Simulation summary

When Ca2Zn2Ge3 (space group Cmcm) is calculated with r2SCAN, the imaginary dielectric function ε2 (interband only) at 3 eV is 22 and the imaginary dielectric function ε2 (interband only) at 5 eV is 6.1. We ran r2SCAN with spin–orbit coupling on RbInP2S7 (space group C2) and found that its spin-orbit-induced spin splitting in the valence band is 0.00 meV and its conduction-band spin splitting is 5 meV. When ScNi4 (space group C2/m) is calculated with r2SCAN, the number of 3d electrons per scandium atom in filled states is 1.9, the EF-referenced center of mass of the occupied Sc 3d partial DOS is -2.47 eV, the number of 3d electrons per nickel atom in filled states is 8.9 and the EF-referenced center of mass of the occupied Ni 3d partial DOS is -2.03 eV. When Sc5MgIr4 (space group P4/mmm) is calculated with r2SCAN, the real relative permittivity (n² − k²) at 633 nm is -7.9 and the imaginary permittivity ε″ at 633 nm is 14. When Sc6Si2SeS3 (space group C2/m) is calculated with r2SCAN, the average Bader charge of Sc is 1.63 e, the average Bader charge of Si is -1.88 e, the average Bader charge of Se is -1.43 e and the average Bader charge of S is -1.52 e. We ran r2SCAN on Mn2Fe3Ge (space group I41/amd) (remark: metallic, and in good metals electrons carry most of the heat) and found that its B/G ratio is 2.08, its longitudinal speed of sound is 5.34 km s⁻¹, its shear sound velocity is 2.89 km s⁻¹, its vm is 3.22 km s⁻¹, its θD is 415 K and its minimum lattice thermal conductivity κ_min is 1.2 W m⁻¹ K⁻¹. When HgZnSe2 (space group Pnma) is calculated with r2SCAN+rVV10, the average Bader charge of Hg is 0.44 e, the average Bader charge of Zn is 0.82 e and the average Bader charge of Se is -0.63 e. We ran r2SCAN+rVV10 on Tl2UZr2Se6 (space group C2/m) and found that its plasma frequency is 1.84 eV, its Fermi-surface rms average of vF is 3.09 ×10⁵ m/s, its figure of merit ρ0λ is 48.1 ×10⁻¹⁶ Ω m², its lowest plasma frequency ωp is 0.65 eV, its largest principal plasma frequency is 2.33 eV and its product of resistivity and electron mean free path along the most favourable axis is 30.3 ×10⁻¹⁶ Ω m². When Fe5Ir (space group P4/mmm) is calculated with r2SCAN, the site-projected magnetic moment of Ir is 0.79 μB. We ran r2SCAN on Ti3Fe8Ge (space group R3m) and found that its number of 4p electrons per germanium atom in filled states is 3.3 and its EF-referenced center of mass of the occupied Ge 4p partial DOS is -3.98 eV. We ran r2SCAN on CuIn (space group P6/mmm) and found that its average Bader charge of Cu is -0.26 e and its average Bader charge of In is 0.26 e. When CrO3 (space group Ama2) is calculated with r2SCAN+rVV10, the energy spacing of the two uppermost valence bands is 0.06 eV. We ran r2SCAN on TaNbMn2 (space group P4/mmm) and found that its cell volume per atom is 14 Å3/atom. When La2Au3ZnGe4 (space group P-4m2) is calculated with r2SCAN, the unscreened Drude ħω_p is 3.94 eV, the smallest eigenvalue of the unscreened plasma frequency tensor is 2.96 eV, the first (lowest) plasmon energy is 13.07 eV, the opaque-surface solar absorptance α_sol is 42 %, the visible light transmittance of a 10 nm film is 20 % and the spectral width of the hyperbolic regime is 0.00 eV. We ran r2SCAN on PtAg5 (space group Cmmm) and found that its NN Ag–Ag separation is 2.85 Å and its nearest-neighbour bond length d(Pt–Ag) is 2.86 Å. We ran r2SCAN on Au2TiAl (space group P4/mmm) and found that its main component Vzz of the EFG tensor at Ti is 1.87 ×10²¹ V/m², its asymmetry parameter of the electric field gradient at Ti is 0.00, its Ti NQCC (absolute value) is 11.2 MHz, its maximum titanium nuclear quadrupole resonance (NQR) frequency is 2.40 MHz and its main component Vzz of the EFG tensor at Al is -0.04 ×10²¹ V/m². When Ce2Ir3Si5 (space group Ibam) is calculated with r2SCAN, the elastic constant C44 is 102 GPa, the elastic constant C55 is 76.2 GPa and the elastic constant C66 is 108 GPa. When BaC2S2O6F6 (space group C2/c) is calculated with r2SCAN+rVV10, the CBM effective mass is 2.70 m_e. We ran r2SCAN on RhCu5Au6 (space group Immm) and found that its density of states at the Fermi level is 0.39 per eV per atom. We ran r2SCAN on CaIr2Zn9 (space group I41/amd) and found that its spectral width of the hyperbolic regime is 0.00 eV and its average imaginary part of the interband relative permittivity (800–2500 nm) is 51. We ran r2SCAN+rVV10 on BiO(NO3) (space group Pcca) and found that its a-axis hole mass mh,a is 3.7 m_e, its effective hole mass parallel to b is 5.4 m_e and its mh* along c is 20 m_e. We ran r2SCAN on YPdSn3 (space group Cmmm) and found that its ratio of absorption cross-section to particle volume for a small sphere suspended in water at wavelengths of 400 to 700 nm is 14 μm²/μm³ and its ratio of absorption cross-section to particle volume for a small sphere suspended in water at wavelengths of 700 to 1350 nm is 3.9 μm²/μm³. When TiMn3Ga2C2 (space group P3m1) is calculated with r2SCAN, the nearest-neighbour bond length d(Mn–C) is 1.95 Å, the nearest-neighbour bond length d(Ti–C) is 2.12 Å and the nearest-neighbour bond length d(Mn–Ga) is 2.67 Å. When SrRh4As12 (space group Im-3) is calculated with r2SCAN, the calculated band gap is 0.0 eV. We ran r2SCAN on EuMoO4Cl (space group P-1) and found that its Cl NQCC (absolute value) is 10.7 MHz and its maximum chlorine nuclear quadrupole resonance (NQR) frequency is 5.36 MHz. We ran r2SCAN+rVV10 shifted to the HSE06 gap on COS (space group R3m) and found that its static index of refraction (electronic only) is 1.76, its electronic dielectric constant is 3.09, its n at 589 nm is 1.80, its zero-frequency electronic birefringence Δn(0) is 0.681, its birefringence (λ = 589 nm) is 0.745 and its Abbe number is 26. In the lab, COS (R3m) shows a refractive index of 1.574 (film, at 670 nm, 50 K, two-angle laser interferometry). When ScRu2In (space group Fm-3m) is calculated with r2SCAN, the CIE 1976 lightness is 69, the CIELAB a* (+ red, − green) is 3, the color parameter b* is 2 and the CIELAB chroma C* is 3. We ran r2SCAN+rVV10 on C13H8Co2MoO7 (space group P-1) and found that its Bader volume averaged over Co sites is 10.1 Å³, its Bader volume averaged over Mo sites is 13.4 Å³, its Bader volume averaged over H sites is 6.1 Å³, its Bader volume averaged over C sites is 9.3 Å³ and its Bader volume averaged over O sites is 18.1 Å³. When Dy2Tl (space group Pmmn) is calculated with r2SCAN, the R(450 nm) is 45 %, the R(550 nm) is 49 %, the R(633 nm) is 52 % and the R(650 nm) is 53 %. We ran r2SCAN on Ba4Ag3Au (space group Pmm2) and found that its average Bader charge of Ba is 1.13 e, its average Bader charge of Ag is -1.06 e and its average Bader charge of Au is -1.34 e. When RhCuSi (space group P4/nmm) is calculated with r2SCAN, the heat of formation is -0.5 eV per atom. We ran r2SCAN on Ca2Sc3Sn4 (space group P21/c) (remark: metallic, and in good metals electrons carry most of the heat) and found that its B/G ratio is 1.55, its longitudinal speed of sound is 4.78 km s⁻¹, its shear sound velocity is 2.81 km s⁻¹, its vm is 3.12 km s⁻¹, its θD is 313 K and its minimum lattice thermal conductivity κ_min is 0.66 W m⁻¹ K⁻¹.